Calculated properties

r2SCAN+rVV10 run on MoWS2Se2, freestanding sheet, under an in-plane biaxial strain of +3.2% (remark: doubtful) finished: ionization energy = 5.46 eV
r2SCAN+rVV10 run on BiSbSe3 (C2/m, No. 12) finished: mean electron effective mass = 0.13 m_e
DFT (PBE) run on IrRu (P4/mmm, No. 123), +0.75% shear deformation between [001] and [110] finished: calculated band gap = 0.00 eV
DFT (PBEsol) run on cubic tungsten(VI) oxide, uniaxial strain ε = -2% along [001] (remark: without LO-TO splitting) finished: highest zone-center phonon frequency = 668 cm-1
rSCAN run on MnLiAs (P4/nmm, No. 129), under biaxial strain of +1% in the (001) plane finished: largest spin moment on one atom = 4.096 μB, energy relative to the unstrained cell = 1.131 meV/atom, mean in-plane stress, positive in tension = 1.082 GPa; vs measured: unstrained MnLiAs (tetragonal, antiferromagnetic, P4/nmm): ordered moment 3.72 μB (for Mn, 1.6 K, neutron powder diffraction)
DFT (LDA) run on Ga8Se7S (Cm, No. 8) finished: calculated smallest direct gap = 0.661 eV
DFT (r2SCAN) run on In4P2AsSb (Cm, No. 8) (remark: doubtful: it includes the strain energy of another functional's geometry) finished: formation energy = -0.31 eV/atom
DFT (r2SCAN) run on Mo2AlCuSe8 (P2, No. 3) finished: mean distance from the Se site to its 3 nearest neighbours = 2.526 Å
DFT (PBE) run on Be2HgSeTe2 (I-4m2, No. 119) finished: mean electron effective mass = 0.10 m_e
DFT (PBEsol) run on Cd4SiS6 (Cc, No. 9), +3% shear deformation between [010] and [001] finished: mean electron effective mass = 0.18 m_e
PET-OMat-S (machine-learned potential) run on GaNiCo2N (P4/mmm, No. 123) finished: lowest optical phonon at the zone centre (negative if imaginary) = 84.72 cm⁻¹
DFT (PBEsol) run on Fe2Co6NiSi3 (I4/mmm), +1% uniaxial strain along [100] finished: density of states within about 0.4 eV of the Fermi level = 0.904 states/eV per atom, spin polarisation near the Fermi level = -45.48 %, largest spin moment on one atom = 2.700 μB, energy relative to the unstrained cell = 0.599 meV/atom, uniaxial stress, positive in tension = 2.163 GPa
PET-OMat-S (machine-learned potential) run on rammelsbergite (nickel diarsenide), uniaxial strain ε = +1.2% along [010] (remark: without LO-TO splitting) finished: highest zone-center phonon frequency = 280 cm-1
DFT (LDA) run on CuCdMg2O4 (P4mm, No. 99) (remark: doubtful: it includes the strain energy of another functional's geometry) finished: formation energy = -1.55 eV/atom
SevenNet-0 (machine-learned potential) run on Ba2RuSnO6 (Fm-3m) finished: formation energy = -1.96 eV/atom
DFT (PBEsol) run on 2H-SiGe finished: elastic Debye temperature = 452.3 K
DFT (PBE) run on In3Ga4P7 (R3m) finished: mean electron effective mass = 0.10 m_e
PBE+rVV10L run on Ga2PdLa (Cmmm, No. 65) finished: density of states within about 0.2 eV of the Fermi level = 0.629 states/eV per atom
DFT (r2SCAN) run on Sn2Cu3Ni3 (Pm, No. 6), uniaxial strain ε = -3% along [100] finished: calculated band gap = 0.00 eV
DFT (PBE) run on cubic perovskite SrNbO3 (Pm-3m), -1.5% uniaxial strain along [110], other dimensions held finished: energy relative to the unstrained cell = 2.554 meV/atom, uniaxial stress, positive in tension = -4.199 GPa
GFN1-xTB (tight binding) run on W3TaS6Se2 (Imm2) finished: calculated band gap = 0.00 eV
DFT (PBE) run on cadmium hafnate (Cm, No. 8) finished: volume = 12.9 Å³/atom
DFT (PBE) run on AlN (F-43m) finished: mean electronic relative permittivity = 4.584, long-wavelength refractive index (mean over directions) = 2.141, birefringence (extraordinary less ordinary index) = 0.000; vs measured: electronic permittivity 4.2 (zinc blende); AlN (P63mc): refractive index 2.15 (infrared)
rev-vdW-DF2 run on carbon (R-3m, No. 166), under biaxial strain of +1.6% in the (0001) plane finished: energy relative to the unstrained cell = 16.50 meV/atom, mean in-plane stress, positive in tension = 17.85 GPa
PET-MAD-S 1.6 (machine-learned potential) run on SnSi3C2Ge2 (Cmm2, No. 35) (remark: doubtful: it relaxed to a cell whose proportions differ from the given one's by over 8%; without LO-TO splitting) finished: highest zone-center phonon frequency = 659 cm-1
DFT (PBE) run on boron phosphide (F-43m, No. 216), constrained to the BAs lattice finished: mean distance to the nearest neighbour = 2.087 Å, mean distance from the P site to its 4 nearest neighbours = 2.087 Å
DFT (PBE) run on BiScO3 (R3c) (remark: doubtful) finished: hole mass (harmonic mean over directions) = 2.314 m_e
optB88-vdW run on Hf2Ge (I4/mcm, No. 140) finished: density of states within about 0.2 eV of the Fermi level = 0.398 states/eV per atom
WC run on B1 tantalum carbide, (001) in-plane biaxial strain of -2.4%, no out-of-plane cell relaxation finished: density of states within about 0.2 eV of the Fermi level = 0.308 states/eV per atom, mean Fermi velocity = 9.708 10⁵ m/s
GFN1-xTB (tight binding) run on NbW2MoS8 (Pmm2), +2% biaxial strain in the (010) plane, other dimensions held finished: density of states within about 0.4 eV of the Fermi level = 0.311 states/eV per atom, energy relative to the unstrained cell = 8.496 meV/atom, mean in-plane stress, positive in tension = 3.641 GPa
DFT (PBEsol) run on TlScSe2 (R-3m, No. 166), uniaxial strain ε = -3.6% along [0001] finished: lowest optical phonon at the zone centre (negative if imaginary) = 56.15 cm⁻¹
DFT (PBEsol) run on mercury(II) oxide (P6_3mc, No. 186) finished: volume = 17.3 Å³/atom; vs measured: HgO (Imm2): volume 16.13 Å³/atom (diffraction)